Computed values

Formula; Space group; System; measured; Method; Remark; Result
zinc-blende CdTe(110) slab; No. 216; 4.7 Å thick film; ionisation energy 5.78 eV ((110) face, photothreshold); HSE06@PBE; -; ionization potential 5.86 eV
ZrSnS2Se2; P3m1; Ga substituting for Sn, 1 in 4; -; DFT-LDA; doubtful: it includes the strain energy of another functional's geometry; substitutional energy 0.43 eV
hexagonal PbTaSe2(11-20) slab; No. 187; 7.0 Å thick film; -; DFT (PBE); -; "average nearest-neighbor distance 2.663 angstrom; separation of the film's two opposite outermost atomic planes 5.477 angstrom; minimum atomic pair distance r_min 2.462 angstrom"
orthorhombic HfSO5; No. 62; -; -; SevenNet-l3i5 (machine-learned potential); -; E_f -2.28 eV atom⁻¹
Ge4SSe3; -; sheet; -; r2SCAN meta-GGA; -; E_vac − E_CBM 3.19 eV
beta-Nb2N(10-10) slab; -; 9.1 Å thick film; -; r2SCAN meta-GGA; doubtful: it includes the strain energy of another functional's geometry; surface energy γ 2.84 J m⁻²
TaVN2; P31m; -; -; AM05; doubtful: it includes the strain energy of another functional's geometry; E_f -1.16 eV atom⁻¹
hexagonal ordered MgS0.5Te0.5; No. 187; -; -; HSE06+D3(BJ); -; computed energy gap 1.78 eV
rhombohedral Sn2ZnNiMg2(11-20) slab; No. 160; 4.4 Å thick film; -; DFT (PBEsol); -; computed energy gap 0.00 eV
orthorhombic GeSe2(100) slab; No. 43; 9.8 Å thick film; -; revTPSS; -; E_vac − E_CBM 4.24 eV
triclinic PtPdSe2S2; No. 2; -; -; rev-vdW-DF2; -; "a 5.602 angstrom; unit-cell parameter b 5.707 angstrom; c lattice constant 7.935 angstrom; ρ 6.860 g/cm³; average nearest-neighbor distance 2.308 angstrom; mean layer spacing 3.965 angstrom"
CdAlGaS4; I-4; -; -; DFT (PBEsol); -; "ρ 3.625 g/cm³; average nearest-neighbor distance 2.303 angstrom; a 5.528 angstrom; c lattice constant 10.12 angstrom; mean Ga–neighbor distance (4 nearest neighbors) 2.284 angstrom; mean Al–neighbor distance (4 nearest neighbors) 2.263 angstrom"
Ge5Si; I-4m2; As substituting for Si, 1 in 5; -; r²SCAN+rVV10; doubtful: it includes the strain energy of another functional's geometry; substitutional energy 0.72 eV
Ga2BAsSb2; Imm2; (100) surface, 4.0 Å film; -; r2SCAN meta-GGA; doubtful: it includes the strain energy of another functional's geometry; surface energy γ 0.40 J m⁻²
monoclinic Ga2AlInP4; No. 8; -; -; DFT (PBEsol); -; hole effective mass mh* harmonically averaged over directions 0.258 mₑ
orthorhombic ordered Mg0.25Zn0.75O(010) slab; No. 38; 7.8 Å thick film; -; rigid-ion Morse (force field); doubtful: the cell's symmetry or starting geometry may have kept it from a lower structure; surface energy γ 2.92 J m⁻²
Mg3La3TlGa2; P-6; -; -; DFT (PBE); -; E_f -0.44 eV atom⁻¹
monoclinic AlY3O6; No. 8; -; -; PET-OMAD-S (machine-learned potential); -; atomic volume 13.9 Å³ per atom
trigonal AlInAsP; No. 156; substitutional tin impurity at the arsenic site (SnAs), 1 of 9 replaced; -; HSE06 hybrid DFT; doubtful; M_tot per cell 1 μB
monoclinic NiPtGe2(010) slab; No. 11; 5.4 Å thick film; -; DFT (PBEsol); -; surface energy γ 1.52 J m⁻²
HfO2; P42/nmc; (100) surface, 7.1 Å film; -; MS2; -; ionization potential 5.98 eV
pyrophanite (MnTiO3); R-3; Sb substituting for Ti, 1 in 8; -; DFT-LDA; -; "M_tot per cell 1 μB; maximum spin magnetic moment on a single atom 4.597 μB"
WS2; -; atomically thin sheet; -; DFT (PBEsol); -; ionization potential 5.74 eV
Ruddlesden-Popper PbBa2O4(001) slab; -; 13.3 Å thick film; -; DFT-LDA; doubtful: it includes the strain energy of another functional's geometry; surface energy γ 0.84 J m⁻²
Ga2AlInO6; Cm; -; -; r2SCAN meta-GGA; doubtful: it includes the strain energy of another functional's geometry; E_f -2.28 eV atom⁻¹
rhombohedral ordered InP0.5Sb0.5; No. 160; neutral phosphorus on the antimony site (PSb), pure-element reservoirs, 28-atom supercell; -; DFT (PBE); doubtful: it includes the strain energy of another functional's geometry; E_form -0.73 eV
monoclinic SnBaS2; No. 14; substitutional lanthanum impurity at the barium site (LaBa), 1 of 8 replaced; -; DFT (PBE); -; substitutional energy 0.59 eV
tetragonal Ag4Na4SeSTe2; No. 107; -; -; DFT (PBEsol); -; bulk modulus 38 GPa
tetragonal CaTiO3; I4/mcm; -; volume 11.76 Å³/atom (298 K, diffraction); DFT (PBEsol); -; atomic volume 11.1 Å³ per atom
Cd2SSe; P4/mmm; (110) surface, 8.2 Å film; -; RPBE; -; N(E) within ~0.2 eV of EF 0.090 states/eV per atom
tetragonal ordered Hf0.5Ti0.5O2(100) slab; No. 113; 7.0 Å thick film; -; DFT-LDA; -; surface energy γ 1.40 J m⁻²
rhombohedral CrBr3; -; atomically thin sheet, 2-layer; bulk CrBr3 (R-3): optical gap 1.48 eV (1.6 K, photoluminescence); rev-vdW-DF2; -; computed energy gap 1.42 eV